formula	symmetry	system	lab value	functional	remark	volume per atom [A^3/atom]
B20 CoSi	P213	-1.5% biaxial strain in the (110) plane	-	MACE-MPA-0 (machine-learned potential)	-	10.5
carbonyl sulfide	R3m	at 6 GPa	-	rVV10	-	15.2
Pb4Sb6S13	P1	at 0.5 GPa	Pb4Sb6S13 (P1) at ambient pressure: volume 25.01 Å³/atom (diffraction)	r²SCAN+rVV10	-	24.5
intermetallic Ti5Co4Pt	P4/mmm	-	-	EAM (force field)	doubtful: it relaxed to a cell whose proportions differ from the given one's by over 8%	14.6
C15H10O2	P-1	at 1.5 GPa	C15H10O2 (P-1) at ambient pressure: volume 9.78 Å³/atom (296 K, diffraction)	HSE06+D3	-	8.7
diniobium carbide	P-3m1	+1.5% biaxial strain in the (10-10) plane	-	TM	-	14.2
BaSr2MgTe4 (barium strontium magnesium telluride)	Cmmm	P2/m order with 62% unlike pairs	-	HSE	-	35.9
intermetallic TiFeIrZn	F-43m	spins parallel	-	GGA-PBEsol	-	13.1
Sb4SiSe8	F-43m	-	-	GGA-PBEsol	-	28.4
Mg2Cd2S3Se	R3m	-	-	GGA-PBEsol	-	24.5
intermetallic Ni2CuIn5	Imm2	at 12 GPa	-	PET-OMAD-S (machine-learned potential)	-	16.9
Pd3Bi	I4/mmm	-	-	GGA-PBEsol	-	16.9
intermetallic NiAuIn	Imma	-0.8% uniaxial strain along [010]	-	r²SCAN	-	18.3
Fe2Co3Pt2Ni	Amm2	-	-	EAM (force field)	doubtful: it relaxed to a cell whose proportions differ from the given one's by over 8%	11.6
intermetallic Ag3PtCu2Al10	Amm2	-	-	GGA-PBEsol	-	15.3
intermetallic CeIr3	R-3m	+1.6% uniaxial strain along [11-20]	unstrained CeIr3 (R-3m): volume 17.65 Å³/atom (diffraction)	GGA-PBEsol	-	17.5
C4H12Cl2PtS2	P2_1/c	-	-	r²SCAN+D3(BJ)	-	11.3
Mg3Hg3Se4Te2	P3m1	at 1 GPa	-	SG4	-	28.9
intermetallic HgZr2Mo	P4/mmm	-	-	r²SCAN	-	20.2
Ba2SrSb2 (barium strontium antimonide)	P-3m1	-	-	PET-OMat-S (machine-learned potential)	-	43.7
Sn2Zn5S7 (tin zinc sulfide)	R3m	-	-	r²SCAN+rVV10	-	22.1
zinc-blende CdS	F-43m	+2% uniaxial strain along [110]	unstrained CdS (F-43m): volume 24.81 Å³/atom (diffraction)	GGA-PBEsol	-	24.8
LaAuTiO4 (lanthanum gold titanium oxide)	P4/nmm	at 9 GPa	-	GGA-PBEsol	-	12.3
CsNaZnS2	C2/c	-	-	r²SCAN	-	26.2